Simulation summary

Q: What does PBEsol give for ScIrAs (space group P31m)?
A: The N(E) within ~0.4 eV of E_F is 0.494 states/eV per atom.

Q: What does PBE give for PdZnAl4(100) surface (space group I422) (12.4 Å film)?
A: The calculated band-gap energy is 0.0 eV.

Task: estimate the PBEsol result for the (010) surface of FeB-type TiSi (space group Pnma) (11.0 Å film).
Answer: calculated band-gap energy 0.0 eV
In experiments on bulk TiSi (Pnma), the band gap is 0 eV (metallic, no gap).

Q: What does HSE06 give for a two-dimensional structure of BAs (boron arsenide) (space group P6_3/mmc) (2 layers)?
A: The ionization energy is 5.2 eV.

Task: estimate the PBEsol result for the (001) surface of alpha-Sr2CrO4 (space group I4/mmm) (6.3 Å film).
Answer: WF 2.5 eV

Q: What does LDA give for the (110) surface of MoB4 (space group Immm) (5.1 Å film)?
A: The WF is 5.2 eV.

Q: What does revPBE give for Hf4CN3(11-20) surface (space group R-3m) (4.8 Å film) (remark: doubtful: it includes the strain energy of another functional's geometry)?
A: The surface energy σ is 3.0 J/m2.

Q: What does RPBE give for LiWO3 (space group R-3c) (remark: doubtful: it includes the strain energy of another functional's geometry)?
A: The formation energy from the elements is -1.9 eV/atom.

Task: estimate the PET-OMat-S (machine-learned potential) result for Ga substituting for Al (site 2 of 2) in In3Al2PAs4 (space group Cm) (1 in 6).
Answer: substitutional energy 0.3 eV

Task: estimate the PBE result for a sheet of SnPS3.
Answer: electron affinity χ 4.2 eV

Task: estimate the r2SCAN result for Mg2Zn3S5 (space group R3m) (remark: doubtful: it includes the strain energy of another functional's geometry).
Answer: formation energy from the elements -1.2 eV/atom

Task: estimate the PBE result for a two-dimensional structure of WSSe.
Answer: unit cell dimension a 3.251 angstrom and geometric thickness (center to center of the outermost atoms) 3.253 angstrom

Q: What does LDA give for the (110) facet of AlSb (aluminum antimonide) (space group F-43m) (11.0 Å film)?
A: The ionization energy is 5.0 eV.
Experiment gives the (110) surface of AlSb (F-43m) an ionisation energy of 5.22 eV ((110) face).

Q: What does RPBE give for a sheet of 2H-WTe2 (space group P63/mmc) (2 layers)?
A: The ionization energy is 4.4 eV.

Task: estimate the r2SCAN result for WMoN(110) surface (space group P2/m) (4.9 Å film).
Answer: surface energy σ 1.8 J/m2

Task: estimate the LDA result for Pb4Te3Se (space group Pm-3m) (remark: doubtful: it includes the strain energy of another functional's geometry).
Answer: PbSe–PbTe mixing energy (Fm-3m endmembers as reference) 24.42 meV atom⁻¹